- Na2SiO3 in Cmc2_1, No. 36: r2SCANh calculated E_gap 5.5 eV
- mcconnellite (CuCrO2): r2SCAN+rVV10 (remark: without LO-TO splitting) highest phonon wavenumber at q = 0 (without LO–TO splitting) 707 cm-1 [lab value: highest zone-centre phonon = 702.7 cm⁻¹ (3-layer polytype, powder, Raman)]
- kagome CsTi3Bi5: B3LYP V/N 34 A^3/atom
- C16 Zr2Ni in I4/mcm, No. 140: vdW-DF3-opt2 net magnetic moment μ 0.0 μB/atom
- BaZnF4 in Cmc21: LDA V/N 14 A^3/atom [lab value: volume = 14.83 Å³/atom (150 K, diffraction)]
- Nd2Zr2O7 in Fd-3m, No. 227: HSE06+D3 lattice parameter along the a axis 10.608 angstrom [lab value: a = 10.683 Å (cubic pyrochlore, 300 K, powder x-ray diffraction)]
- alpha-MnSO4: revPBE+D3 (remark: D3 may have made this false) calculated minimum vertical gap between the valence and conduction bands 2.60 eV
- tetragonal CeVO4 in I4_1/amd, No. 141: HSE06 V/N 15 A^3/atom [lab value: volume = 14.83 Å³/atom (diffraction)]
- B2 YRh in Pm-3m, No. 221: r2SCAN+rVV10 energy of cohesion 5.95 eV atom⁻¹
- zinc-blende AlAs in F-43m, on the r2SCAN structure: an optimally tuned hybrid with spin-orbit coupling calculated E_gap 2.3 eV [lab value: band gap = 2.16 eV (298 K)]
- spinel MnCr2S4 in Fd-3m: vdW-DF-cx lattice parameter along the a axis 9.932 angstrom [lab value: a = 10.06 Å (spinel)]
- AgAsSe2 in R-3m, on the r2SCAN structure: LC-ωPBE calculated minimum vertical gap between the valence and conduction bands 4.97 eV [lab value: AgAsSe2 (rocksalt (B1), Fm-3m): band gap = 0.9 eV]
- EuB6 in Pm-3m, No. 221: revPBE+D3 lattice parameter along the a axis 4.116 angstrom [lab value: a = 4.175 Å (CaB6 type)]
- Rb4Ge(P2Se6)2 in Pca2_1, No. 29: rVV10 formation energy per atom -0.5 eV atom⁻¹
- CsCl-type TmCd: AM05 lattice parameter along the a axis 3.639 angstrom [lab value: a = 3.66 Å]
- fluorite ZrO2: PBE (remark: without LO-TO splitting) highest phonon wavenumber at q = 0 (without LO–TO splitting) 549 cm-1 [lab value: ZrO2 (monoclinic, P21/c): highest zone-centre phonon = 753 cm⁻¹ (powder, Raman spectroscopy)]